DFT results

* TiN: the TiN(001) surface with 3 O added, structure 4e5e37: our DFT code (PBEsol) energy relative to the initial configuration -1.29 eV
* Na3YO2(OH)2 (R-3m): r2SCAN meta-GGA magnetization M 0.0 μ_B/atom
* TlCdGaS<sub>4</sub>(100) surface (I-4, tetragonal): r2SCAN+rVV10 ionization potential (semilocal DFT) 7.25 eV, electron affinity χ from a semilocal functional 5.67 eV
* TlSbF<sub>6</sub> (R-3, rhombohedral): r2SCAN meta-GGA theoretical band gap 5.0 eV
* CsSrY<sub>2</sub>Te<sub>4</sub> (R-3m, rhombohedral): DFT (PBE) magnetization M 0.0 μ_B/atom
* Y<sub>2</sub>O<sub>2</sub>Te (I4/mmm, tetragonal): HSE06 hybrid DFT theoretical band gap 1.6 eV
* CoAuO<sub>2</sub> (P6<sub>3</sub>/mmc, hexagonal): HSE06 hybrid DFT theoretical smallest direct band-gap energy E<sub>g</sub>,dir 2.43 eV
* NiAsP (Pbca, orthorhombic): r2SCAN meta-GGA ρ 6.16 g cm⁻³, energy above the lowest-energy combination of other phases 11 meV per atom, cohesive energy per atom 3.98 eV atom⁻¹, density of states at the Fermi energy 0.12 per eV per atom
* B2 NiAl: r2SCAN meta-GGA formation enthalpy -0.7 eV atom⁻¹; vs measured: formation enthalpy -117 kJ/mol
* LaTi<sub>2</sub>Rh<sub>2</sub> (P4/nmm, tetragonal): r2SCAN meta-GGA cell volume per atom 19 Å^3/atom
* Ca<sub>2</sub>Y<sub>6</sub>S<sub>7</sub> (Fm-3m, cubic): r2SCAN+rVV10 ρ 4.15 g cm⁻³, energy above the lowest-energy combination of other phases 12 meV per atom, cohesive energy per atom 5.66 eV atom⁻¹, density of states at the Fermi energy 0.22 per eV per atom
* TiNbMoB<sub>6</sub> (P-6m2, hexagonal), H<sub>i</sub>: r2SCAN meta-GGA H binding energy (one added atom) -2.21 eV, effective volume of one added hydrogen atom 3.3 Å^3, total magnetic moment of the cell with one extra H atom relative to the pristine cell 0.94 μ_B
* Be2TeSe (R3m): vdW-DF-cx ρ 4.71 g cm⁻³, energy above the lowest-energy combination of other phases 43 meV per atom
* 10^20.55 cm⁻³ Nb-doped WS<sub>2</sub> from growth at 900 °C and anion share 0.8: VASP (PBEsol) base-10 logarithm of the hole concentration per cm³ 20.55, acceptor ionization energy 0.110 eV, supersaturation of the dopant -0.183 eV
* BaHo<sub>2</sub>BeO<sub>5</sub> (P4/mbm, tetragonal): r2SCAN meta-GGA modulus of rigidity 62 GPa, Young's modulus of elasticity 165 GPa
* K<sub>4</sub>FeCrO<sub>8</sub> (P2<sub>1</sub>/m, monoclinic): r2SCAN meta-GGA ρ 2.84 g cm⁻³, energy above the lowest-energy combination of other phases 0 meV per atom, cohesive energy per atom 4.30 eV atom⁻¹
* La2RuPt (Pm-3m), (111) surface: r2SCAN meta-GGA γ<sub>surf</sub> 0.9 J m⁻²
* mixed ClSi–SiH dimer structure (ε = +0.5%): Quantum ESPRESSO (PBE, equivalent core) 2p core-level shift (CLS) of the left silicon atom 0.75 eV, Si 2p binding energy shift of the right atom 0.16 eV
* 10^17 cm⁻³ Li-doped Cu<sub>2</sub>O from growth at 920 °C and anion share 1: VASP (PBEsol with hybrid band edges) decimal logarithm of the compensation charge density in cm⁻³ 19.39, supersaturation of the dopant -0.930 eV
* RbAu<sub>4</sub>Sn<sub>5</sub> (I-4, tetragonal): r2SCAN meta-GGA magnetization M 0.0 μ_B/atom
* Cu<sub>3</sub>SBr (Fmm2, orthorhombic): r2SCAN meta-GGA magnetization M 0.0 μ_B/atom
* CaBe<sub>2</sub>N<sub>2</sub> (I4/mcm, tetragonal): HSE06 hybrid DFT theoretical band gap 3.7 eV
* CeTh2O6 (I4/mmm): r2SCAN meta-GGA magnetization M 0.0 μ_B/atom
* H–Si–CH2–Si–Cl dimers: DFT (PBE) steric and strain contribution to the energy 0.31 eV per dimer, ionization energy (IE) 4.93 eV
* CsCe<sub>2</sub>N<sub>3</sub> (P-3m1, trigonal): r2SCAN+rVV10 cell volume per atom 19 Å^3/atom
* YScAu<sub>2</sub>(110) surface (Fm-3m, cubic): r2SCAN+rVV10 workfunction 3.5 eV
* elpasolite Cs<sub>2</sub>NaYBr<sub>6</sub>: r2SCAN meta-GGA self-trapped hole (STH) level above E<sub>v</sub> 2.49 eV, E<sub>ST</sub>(h⁺) 0.84 eV
* LuGe2 (Cmcm): r2SCAN meta-GGA formation enthalpy -0.6 eV atom⁻¹
* Li2RuGe (F-43m), (111) surface: r2SCAN meta-GGA γ<sub>surf</sub> 0.9 J m⁻²
* LuBiO<sub>4</sub> (Cmmm, orthorhombic): r2SCAN+rVV10 ρ 9.01 g cm⁻³, energy above the lowest-energy combination of other phases 43 meV per atom, cohesive energy per atom 5.30 eV atom⁻¹
* ThTe (Fm-3m, cubic): r2SCAN+rVV10 cell volume per atom 31 Å^3/atom; vs measured: ThTe (Pm-3m): volume 28.27 Å³/atom (diffraction)
* Si: silicon with 2 B added and 3 Si removed, in charge state −2, structure 5d238f: r2SCAN meta-GGA energy relative to the initial configuration -0.25 eV